Ag2 Al3 Co2 (No. 8), under uniaxial strain of -2% in the [001] direction by EAM (force field) (remark: doubtful: it relaxed to a cell whose proportions differ from the given one's by over 8%) → average volume per atom 15.1 A^3/atom
fluorite-type LaH₂ (No. 225) by DFT (r2SCAN) → average volume per atom 15.1 A^3/atom; vs measured: volume = 15.09 Å³/atom (diffraction)
C3 Hf2 N2 Nb1 Zr2 (No. 44) by DFT-PBEsol → average volume per atom 11.8 A^3/atom
Sr3TiO5 (I4/mcm) by DFT-PBEsol → average volume per atom 14.9 A^3/atom
Ga2 N1 Sb1 (No. 156) by revPBE+D3(BJ) → average volume per atom 19.0 A^3/atom
ScRh5 (P6/mmm) by DFT-PBE → average volume per atom 16.4 A^3/atom
Cr1 Mo3 O12 (No. 6), under uniaxial strain of -1% in the [010] direction by rVV10 → average volume per atom 12.7 A^3/atom
Au1 Ni1 Sn8 (No. 21) by DFT-PBEsol → average volume per atom 23.5 A^3/atom
L10 PdZn (P4/mmm), -1% uniaxial strain along [100] by DFT-PBE → average volume per atom 14.4 A^3/atom; vs measured: unstrained PdZn (P4/mmm): volume = 14.06 Å³/atom (diffraction)
Ge3 Si2 Sn1 (No. 44), under uniaxial strain of +1% in the [001] direction by GFN1-xTB (tight binding) → average volume per atom 24.5 A^3/atom
Si-II by GFN1-xTB (tight binding) → average volume per atom 16.8 A^3/atom; vs measured: Si (Fd-3m): volume = 20.02 Å³/atom (300 K, diffraction)
Cd1 Zn2 (No. 191) by DFT-PBEsol → average volume per atom 16.8 A^3/atom
Cu2 Hg1 Pb1 Te4 (No. 121) by AM05 → average volume per atom 31.3 A^3/atom
C2 N3 Zr5 (No. 166) by PET-OMat-S (machine-learned potential) → average volume per atom 12.5 A^3/atom
Cr1 F6 K3 (No. 225) by PET-OMat-S (machine-learned potential) → average volume per atom 17.6 A^3/atom
Ag1 Be1 Li1 S2 (No. 119) by SevenNet-0 (machine-learned potential) → average volume per atom 15.6 A^3/atom
ScZnAlO4 (R3m), -2.4% biaxial strain in the (0001) plane by DFT-PBEsol → average volume per atom 10.4 A^3/atom
ordered In₀.₇₅Ga₀.₂₅As (No. 160), under uniaxial strain of +1.2% in the [0001] direction by DFT-PBE → average volume per atom 28.4 A^3/atom
In5P3As2 (R3m) by DFT-PBEsol → average volume per atom 26.5 A^3/atom
sarcopside-type Ni₃P₂O₈ (No. 14), under uniaxial strain of +2% in the [010] direction by PET-OMat-S (machine-learned potential) → average volume per atom 11.1 A^3/atom; vs measured: unstrained Ni3P2O8 (P21/c): volume = 10.65 Å³/atom (diffraction)
double perovskite Ca₂TiSiO₆, (001) in-plane biaxial strain of +1.5% by r²SCAN+D3(BJ) → average volume per atom 10.3 A^3/atom; vs measured: unstrained Ca2TiSiO6 (Fm-3m): volume = 10.17 Å³/atom (diffraction)
Bi2 Sc3 V3 (No. 38), at 2 gigapascals by optB88-vdW (remark: doubtful) → average volume per atom 19.7 A^3/atom
hcp Ni (No. 194) by DFT (r2SCAN) → average volume per atom 10.5 A^3/atom; vs measured: Ni (Fm-3m): volume = 10.94 Å³/atom (diffraction)
C1 N1 Zr2 (No. 156) by DFT (r2SCAN) → average volume per atom 12.6 A^3/atom